First-principles data

Task: estimate the DFT (LDA) result for Ca2HfSnO6 (C2/m).
Answer: bulk modulus K 181 GPa

Task: estimate the MACE-MPA-0+D3(BJ) (machine-learned potential) result for ZrTiO4 (I41/amd, no. 141).
Answer: volume 12.5 Å^3/atom

Q: What does DFT (LDA) give for h-BN (P63/mmc, no. 194) ((0001) in-plane biaxial strain of +1%)?
A: The energy difference ΔE with respect to the unstrained lattice is 5.869 meV/atom and the mean in-plane normal stress in the tension-positive convention is 10.93 GPa.

Task: estimate the PET-MAD-S 1.6 (machine-learned potential) result for Os2Si3 (Pbcn, no. 60) ((001) in-plane biaxial strain of -1.5%).
Answer: volume 13.8 Å^3/atom
Experiment gives unstrained Os2Si3 (Pbcn) a volume of 13.74 Å³/atom (diffraction).

Q: What does DFT-PBEsol give for Ti3SiSe8 (C2/m, no. 12) ((100) plane strained biaxially by -2.4%, remaining dimensions unchanged)?
A: The DOS within ~0.4 eV of E_F is 0.351 states/eV per atom, the energy difference ΔE with respect to the unstrained lattice is 13.50 meV/atom and the mean in-plane normal stress in the tension-positive convention is -4.584 GPa.

Task: estimate the rev-vdW-DF2 result for CdPbSSe (R3m, no. 160) ((10-10) in-plane biaxial strain of +2%).
Answer: volume 26.0 Å^3/atom

Task: estimate the HSE06@PBE result for BaAl2ZrO6 (R32, no. 155) (3 GPa).
Answer: calculated electronic band gap 5.04 eV

Q: What does MACE-MPA-0 (machine-learned potential) give for simple cubic Bi?
A: The Hill-averaged shear modulus G_H is 14.28 GPa, the Hill Young's modulus E_H is 38.41 GPa, the single-crystal elastic constant C11 is 111.9 GPa, the single-crystal elastic constant C12 is 5.91 GPa and the single-crystal elastic constant C44 is 3.35 GPa.
When Bi (R-3m) is measured, the shear modulus is 12.16 GPa (slowly cooled). When Bi (rhombohedral, R-3m) is measured, the Young's modulus is 32 GPa.

Q: What does PBE+D3 give for In4NPAs2 (R3m, no. 160)?
A: The DOS within ~0.2 eV of E_F is 0.087 states/eV per atom.

Task: estimate the DFT-PBEsol result for IrCoSi2 (P21) (+2.4% biaxial strain in the (001) plane).
Answer: energy difference ΔE with respect to the unstrained lattice 13.02 meV/atom and mean in-plane normal stress in the tension-positive convention 7.088 GPa

Q: What does DFT-PBE give for MgAl2O4 (Imma) (+2.4% biaxial strain in the (010) plane)?
A: The lattice constant a is 5.846 Å, the lattice constant b is 5.710 Å, the lattice parameter c is 8.316 Å, the ρ_calc is 3.404 g/cc, the average nearest-neighbour interatomic distance is 1.882 Å and the shortest O–X distance (X in the first shell) is 1.804 Å.
As measured, unstrained MgAl2O4 (spinel, Fd-3m) has a density of 3.6 g/cm³ (296 K).

Q: What does DFT-r2SCAN give for fcc Ir (Fm-3m, no. 225) (15 GPa)?
A: The volume is 13.8 Å^3/atom.
When Ir (Fm-3m) at ambient pressure is measured, the volume is 14.15 Å³/atom (diffraction).